Simulation summary

Crystal; Space group; Functional; Remark; net magnetization [μB per atom]; experimental value
VFe3Si2; P-3m1; r2SCAN; -; 0.00; -
GdFe2B2; I4/mmm; r2SCAN; -; 0.84; -
Y2MnAl3; R-3m; r2SCAN; -; 0.59; -
V2Si4O11; P-1; r²SCAN+U; the magnetic order is undecided; 0.00; -
Ti3Co2Ga3; P-62m; r2SCAN; -; 0.00; -
LiVSiO4; Cmcm; r²SCAN+U+rVV10; -; 0.00; -
Sr3As14; P21/c; r2SCAN; -; 0.00; -
P; C2/m; r²SCAN+D4; -; 0.00; -
BaSr4Ti5O15; P4/mmm; r2SCAN; -; 0.00; -
Hf2Co3Ni4; C2/m; r2SCAN; -; 0.00; -
tetrataenite (FeNi); -; r2SCAN; -; 1.76; Fe0.5Ni0.5 (alloy, Fm-3m): saturation moment per atom 1.69 μB (experimental value quoted from Swartzendruber et al.)
Sc2CdN; Cmcm; r2SCAN; -; 0.00; -
CaP; P-62m; r²SCAN+rVV10; -; 0.00; -
L12 TiPt3; -; r2SCAN; -; 0.00; -
PtSe; P42/mmc; r2SCAN; -; 0.00; -
Cs2Pd3; R-3m; r2SCAN; -; 0.00; -